Calculated properties

Experiment gives InAs0.5Sb0.5 (alloy, zinc blende, F-43m) a band gap of 0.11 eV (film, 5 K, magneto-infrared transmission). We ran HISS on ordered InAs₀.₅Sb₀.₅ (space group P4/nmm) and found that its calculated bandgap energy is 0.0 eV.
When ZrVN₂ (space group P4/mmm) is calculated with DFT-PBEsol, the calculated bandgap energy is 0.0 eV.
When LaSc₂NO₂ (space group P3̄m1) is calculated with MS0, the calculated bandgap energy is 0.0 eV.
As measured, PdSi (B31, Pnma) has a band gap of 0 eV (a metal, no gap). When PdSi (space group P4/nmm) is calculated with DFT-HSE06, the calculated bandgap energy is 0.0 eV.